Computed values

compound & symmetry & functional & calculated band gap [eV] & lab value \\
\hline
copper sulfate (CuSO4) & #11 & r²SCAN & 1.17 & - \\
KCuWS4 & I-4 & HSE & 2.28 & - \\
PdBrCl & #2 & HSE & 1.92 & - \\
Ag2SiS3 & #36 & r2SCANh & 2.39 & - \\
LiCu3ZrS4 & P-43m & HSE & 3.08 & - \\
K2CuAuCl6 & #4 & HSE & 1.48 & - \\
ZnAl2S4 & P3m1 & DD-RSH-CAM with spin-orbit coupling & 1.75 & ZnAl2S4 (Fd-3m): band gap = 3.5 eV (single crystal, 300 K, optical absorption edge) \\
Rb2Se3 & Cmc21 & HSE & 1.57 & - \\
MnNiSi & P63/mmc & r2SCAN+rVV10 & 0.00 & - \\
BiAlO3 & #57 & HSE & 4.02 & - \\
NaLiTe & #186 & DD-RSH-CAM with spin-orbit coupling & 3.50 & - \\
quartz-type boron phosphate & - & DD-r2SCANH & 11.73 & - \\